Simulation summary

## MnP-type palladium monosilicide, (100) surface, 11.2 Å film
PW91 results
E_vac − EF: 4.89 eV

## FeNiB2, slab cut parallel to the (010) plane, about 7 Å thick (on the ordered crystal's own axes), with Co for the outermost Fe
DFT-PBEsol results
E_vac − EF: 5.05 eV

## W [Im-3m], (110) surface, 13.5 Å film
DFT-PBE results
E_vac − EF: 4.83 eV
experimental value: work function = 5.25 eV (bcc, (110) face, thermionic emission)

## Al4TeSeO2, ultrathin sheet
DFT-PBEsol results
remark: doubtful
E_vac − EF: 3.79 eV

## CuAl [P4/mmm], (110) surface, 4.1 Å film
RPBE+D3 results
E_vac − EF: 4.23 eV

## InBi, (100) film, about 10 Å thick, with P for the outermost Bi
DFT-PBEsol results
E_vac − EF: 4.44 eV

## TiW [Cmmm], (010) surface, 4.5 Å film
DFT-PBEsol results
E_vac − EF: 4.74 eV

## IrPtSi2 [P21/m], (010) surface, 3.6 Å film
DFT-r2SCAN results
E_vac − EF: 4.84 eV

## FeNi2Br6 [C2/m], sheet, 2 layers
rev-vdW-DF2 results
E_vac − EF: 5.52 eV

## tantalum trialuminide, slab cut parallel to the (100) plane, about 8 Å thick, with Ga for the outermost Al
DFT-PBE results
E_vac − EF: 4.40 eV

## TiW2 [P-3m1], (0001) surface, 16.5 Å film
DFT-PBE results
E_vac − EF: 4.04 eV

## Zr2CN [P4/mmm], (110) surface, 4.7 Å film
AM05 results
E_vac − EF: 2.47 eV

## silver, slab cut parallel to the (001) plane, about 12 Å thick
DFT-r2SCAN results
E_vac − EF: 4.25 eV

## CoNiGeSi, (001) film, about 9 Å thick (on the ordered crystal's own axes)
DFT (LDA) results
E_vac − EF: 4.74 eV

## Pb2Sn2S3Se3 [C2/m], sheet, 2 layers
PBE+D3(BJ) results
E_vac − EF: 5.59 eV

## hexagonal tungsten disilicide [P6222], (11-20) surface, 7.6 Å film
DFT-PBEsol results
E_vac − EF: 4.66 eV
experimental value: WSi2 (I4/mmm): work function = 4.62 eV

## Ru3Ga [I4/mmm], (100) surface, 5.6 Å film
DFT-PBEsol results
E_vac − EF: 4.91 eV

## ZrWC2, (11-20) film, about 9 Å thick (on the ordered crystal's own axes)
DFT-PBEsol results
E_vac − EF: 3.89 eV

## ordered Hf0.5Ti0.5Si, slab cut parallel to the (100) plane, about 7 Å thick (on the ordered crystal's own axes)
DFT (LDA) results
E_vac − EF: 4.05 eV

## monoclinic cobalt monogermanide [C2/m], (100) surface, 5.8 Å film
BLYP results
E_vac − EF: 4.16 eV

## PTaC2 [P3m1], ultrathin sheet, 2 layers
DFT (LDA) results
remark: doubtful
E_vac − EF: 6.12 eV

## Fe2S3 [R-3c], (0001) surface, 11.7 Å film
DFT-PBE results
remark: doubtful
E_vac − EF: 4.92 eV

## MnFeGe4 [I422], (100) surface, 8.9 Å film
DFT-PBE results
E_vac − EF: 4.50 eV

## La2Sn [P63/mmc], (10-10) surface, 9.8 Å film
DFT-PBE results
E_vac − EF: 3.18 eV